First-principles data

zinc tin nitride ZnSnN₂ (P6̄m2) by PBE+D3(BJ) => E_form 0.72 eV atom⁻¹
titanium copper antimonide TiCuSb (P6₃/mmc), in the unit cell of TiCuBi by GGA-PBEsol => net magnetization 0.26 Bohr magnetons per atom
Fe₂Pt₃Co₃ intermetallic (P4mm), (001) biaxial strain, ε = +0.8% by GGA-PBEsol => cell length a 3.766 angstrom, c-axis lattice parameter 7.111 angstrom, density 14.39 g/cc, mean distance to the closest neighbouring atom 2.512 angstrom, minimum distance from Pt to its nearest neighbors 2.546 angstrom, d_max from Pt to its first coordination shell 2.784 angstrom
indium aluminum gallium selenide In₃Al₂GaSe₆, two-dimensional crystal by HSE06@PBE (remark: doubtful) => E_vac − E_CBM 3.93 eV
hafnium zirconium nitride HfZrN (Pm) by GGA-PBEsol => electronic density of states near the Fermi level (within about 0.4 eV) 0.470 states/eV per atom
wurtzite GaP (P6₃mc), (0001) biaxial strain, ε = +0.75% by PET-OMAD-S (machine-learned potential) => volume per atom 20.3 Å3/atom [expt.: unstrained GaP (F-43m): volume = 20.24 Å³/atom (diffraction)]
TaSi5C3Ge3 (P3m1) by GGA-PBE => volume per atom 16.1 Å3/atom
iridium platinum silicide IrPt₃Si₄ (Pm), (010) biaxial strain, ε = +2.4% by GGA-PBEsol => calculated energy band gap 0.00 eV
PtNiSi (I-4m2) by GGA-PBEsol => E_form -0.63 eV atom⁻¹
titanium ruthenium telluride TiRuTe (F4̄3m), (111) biaxial strain, ε = +3% by r²SCAN => me* 0.68 m₀
ZnSiN₂ (P6̄m2) by PBE+D3+SOC => electronic density of states near the Fermi level (within about 0.2 eV) 0.275 states/eV per atom, mean magnitude of the group velocity on the Fermi surface 5.014 10⁵ m/s
TaRuCuCo intermetallic (Pmmm), at 7.5 gigapascals by r²SCAN => volume per atom 12.9 Å3/atom
magnesium cadmium zinc selenide Mg₂CdZnSe₄ (P3m1) by GGA-PBEsol => Debye temperature from elastic constants 220.2 K
gallium indium nitride GaInN₂ (P4̄m2), at 1.5 gigapascals by MACE-MPA-0 (machine-learned potential) => lowest optical phonon frequency at Γ (imaginary shown as negative) 130.7 cm^-1
half-Heusler HfNiSn (F4̄3m) by PET-OMat-S (machine-learned potential) => Hill shear modulus 77.99 GPa, E_VRH 195.6 GPa, elastic constant C11 252.3 GPa, elastic constant C12 72.36 GPa, elastic constant C44 70.87 GPa, Poisson's ratio from the Hill-averaged bulk and shear moduli 0.254 [expt.: shear modulus = 65.9 GPa (half-Heusler, isotropic polycrystal, printed as c44, RUS), Young's modulus = 161.1 GPa (half-Heusler, polycrystal, hot-pressed, RUS), Poisson's ratio = 0.223 (half-Heusler, polycrystal, hot-pressed)]
WMo6 (Fmmm) by r²SCAN+rVV10 => volume per atom 15.7 Å3/atom